Measurements on unstrained YTaO4 (P2/c) find a volume of 12.25 Å³/atom (diffraction). M'-yttrium orthotantalate (-2% [001] uniaxial strain) was studied in PET-OMAD-S (machine-learned potential), where its volume equals 12.0 Å³/atom. Experiment gives unstrained Nb3Sb (Pm-3n) a highest zone-centre phonon of 257 cm⁻¹ (single crystal, 283 K, Raman scattering). A15 Nb₃Sb (under biaxial strain of -3.6% in the (001) plane) was studied in PBE (remark: without LO-TO splitting), where its top optical phonon equals 266 cm-1. Within LDA, SnMoS2Se2 (P-6m2) is found to have a volume of 20.0 Å³/atom. Within HSE06@PBE, orthorhombic ordered Sn₀.₅Si₀.₅O₂ (No. 47) (under 10 GPa) is found to have a computed band gap of 4.22 eV. In experiments on GaN (P63mc), the band gap is 3.44 eV (2H, direct). GaN (gallium(III) nitride) was studied in GLLB-SC, where its computed band gap equals 2.90 eV. Cu2InGaO4 (P2/m) was studied in LDA (remark: doubtful), where its hole mass (harmonic mean over directions) equals 1.056 m_e. Within PBEsol, K2PtC2 (P-3m1) is found to have a volume of 23.1 Å³/atom. Within PBE, trigonal Zn₂MgTe₃ (No. 156) is found to have an elastic constant C33 of 74.20 GPa and an elastic constant C44 of 14.83 GPa. Within r2SCAN+rVV10, fcc calcium metal (No. 225) (remark: doubtful) is found to have a mean Fermi velocity of 4.214 10⁵ m/s. Within PET-OMat-S (machine-learned potential), SiGe5N8 (Pm) (+0.75% shear strain between [010] and [001]) is found to have an energy relative to the unstrained cell of 0.162 meV/atom and a shear stress of 0.543 GPa. FeB-type titanium monosilicide (No. 62) (+1% [001] uniaxial strain) was studied in PBEsol, where its volume equals 14.6 Å³/atom. Mg4Zr2SiGeN8 (P1) was studied in SevenNet-l3i5 (machine-learned potential), where its lowest optical phonon at the zone centre (negative if imaginary) equals 121.9 cm⁻¹. tetragonal HgCd₂Te₃ (No. 119) (under biaxial strain of -1.6% in the (001) plane) was studied in PBEsol (remark: without LO-TO splitting), where its top optical phonon equals 152 cm-1. monoclinic InScYN₃ (No. 12) (under 8 GPa) was studied in WC, where its hole mass (harmonic mean over directions) equals 0.570 m_e. cubic Ag₃NaI₄ (No. 215) was studied in GFN1-xTB (tight binding), where its volume equals 36.9 Å³/atom. Within PBEsol, tetragonal BiTaK₂O₆ (No. 123) (under 4 GPa) is found to have a volume of 13.3 Å³/atom. orthorhombic ordered W₀.₅Mo₀.₅O₃ (No. 25) (under biaxial strain of +2.4% in the (001) plane) was studied in PET-OMat-S (machine-learned potential), where its volume equals 14.8 Å³/atom. Within PBEsol+U, tetragonal SnTiSr₂O₆ (No. 123) is found to have a volume of 12.6 Å³/atom. Within PBEsol, cubic AlCuCs₂Cl₆ (No. 225) is found to have a density of 3.972 g/cm³, a mean distance to the nearest neighbour of 2.608 Å, a lattice constant a of 9.836 Å and a mean distance from the Al site to its 6 nearest neighbours of 2.367 Å. WSnSe4 (P3m1) was studied in LDA, where its density of states within about 0.2 eV of the Fermi level equals 0.324 states/eV per atom. rhombohedral SnAl₂SrO₆ (No. 155) was studied in SevenNet-0 (machine-learned potential), where its volume equals 10.7 Å³/atom. orthorhombic ZnNiV (No. 44) was studied in PBE, where its energy of formation equals -0.06 eV/atom. Within MACE-MPA-0 (machine-learned potential), wolframite-type scandium orthotantalate (No. 13) is found to have a volume of 12.0 Å³/atom. tetragonal ScYN₂ (No. 141) was studied in PBE, where its energy of formation equals -1.76 eV/atom.